r2SCAN+rVV10 run on TlScSe2 (space group R-3m), (0001) surface finished: surface energy = 0.34 J/m²
DFT-r2SCAN run on KV2I6 (space group P-31m) finished: energy of formation = -0.97 eV per atom
DFT-r2SCAN run on orthorhombic lanthanum scandate finished: energy of formation = -3.85 eV per atom
DFT-HSE06 run on perovskite lanthanum lutetium oxide finished: electronic permittivity = 4.06, lowest optical vibration at Γ = 75 cm⁻¹, highest vibration at Γ, with the longitudinal shift = 632 cm⁻¹
HSE06, on the structure from r2SCAN+U, of the electrons alone, at long wavelengths run on Ag2MnV2O7 (space group P-421m, #113) finished: birefringence = 0.115, refractive index = 1.910
DFT-r2SCAN run on V3C (space group P6322), (10-11) surface finished: surface energy = 2.80 J/m²
derived from AMSET without the carriers' screening of phonons (r2SCAN's bands fitted to HSE06's, with spin-orbit coupling), and from the phonons' Boltzmann equation (r2SCAN+rVV10) run on Y3CuSnSe7 (space group P63, #173) finished: peak figure of merit with electrons at 900 K for the lattice scaled from 300 K = 0.96
DFT-r2SCAN run on hafnium ditelluride (HfTe2) (space group P-3m1, #164) finished: least plasma energy over polarisations = 0.79 eV, ratio of the second-greatest to the greatest of the three principal plasma energies = 1, share of sunlight that a flat surface absorbs = 56 %, transmittance of daylight through a film 10 nm thick = 50 %, plasmonic quality −ε1/ε2 at 633 nm = 0.33, reflectance at 633 nm = 54 %
DFT-r2SCAN run on rutile-type silica finished: energy of formation = -2.88 eV per atom [measured: formation enthalpy = -874.4 kJ/mol (stishovite, 298 K)]
DFT-r2SCAN run on YNiGeSi (space group Cmcm, #63) finished: volume = 16.8 Å³ per atom
DFT-r2SCAN run on Sc5Ga3 (space group C2/m, #12) finished: energy of formation = -0.60 eV per atom [measured: Sc5Ga3 (P63/mcm): formation enthalpy = -475.2 kJ/mol (powder, 298 K, direct synthesis calorimetry)]
r2SCAN, for the best-conducting or the mean polarisation run on Fe13Sn2 (space group P-1, #2) (remark: above a zero of ε1 at 6.02 eV that is too damped to count) finished: energy of the lowest plasmon for the best-conducting or the mean polarisation = 15.58 eV
r2SCAN+rVV10 run on Sr3Bi2O (space group Cmcm, #63) finished: density = 6.32 g/cm³, energy above competing phases = 42 meV/atom, cohesive energy = 3.96 eV/atom, states at Fermi level = 0.15 per eV per atom
HSE06+D3 run on beta-mercuric chromate finished: theoretical least direct gap = 2.81 eV, density = 5.99 g/cm³, energy above competing phases = 67 meV/atom [measured: HgCrO4 (monoclinic): density = 6.06 g/cm³ (298 K)]
DD-RSH-CAM run on SmAlH6 (space group R-3m) (remark: 4f levels left out) finished: theoretical excess of the least direct gap over the band gap by DD-RSH-CAM = 0.66 eV
phonons alone in PBEsol, with the spins held in order, at 300 K run on FeCo4Al (space group C2/m) finished: phonon-limited mean free path of electrons at 300 K = 20.4 nm, phonon-limited resistivity at 300 K = 7.37 μΩ cm
DD-RSH-CAM with spin-orbit coupling run on Mg5(AsO4)3F (space group P63/m, #176) finished: theoretical band gap = 8.08 eV
PBE0 run on CuFeO3 (space group R-3, #148) finished: net moment = 0.60 μB per atom
DFT-r2SCAN run on CdMoTeO6 (space group P-421m) finished: density = 5.62 g/cm³, energy above competing phases = 0 meV/atom, cohesive energy = 4.53 eV/atom [measured: density = 5.59 g/cm³ (tetragonal, directly measured density)]
DFT-r2SCAN run on Ag3PbF6(001) surface (space group Cmmm, #65) finished: surface energy = 0.25 J/m²
r2SCAN+rVV10 run on Zn3Al2S6 (space group R3, #146) finished: energy of formation = -1.09 eV per atom
r2SCAN+U run on AgCu6VMo5O24 (space group P1, #1) finished: shear modulus = 25 GPa, Young's modulus = 67 GPa
DFT-PBEsol run on Li3CaGa2 (space group C2/m, #12) finished: density = 2.94 g/cm³, energy above competing phases = 25 meV/atom, states at Fermi level = 0.36 per eV per atom
DFT-r2SCAN run on Mn2GeO4 (space group Imma) finished: density = 5.16 g/cm³, energy above competing phases = 8 meV/atom, cohesive energy = 5.01 eV/atom [measured: density = 5.13 g/cm³ (β, modified spinel, single crystal, X-ray density)]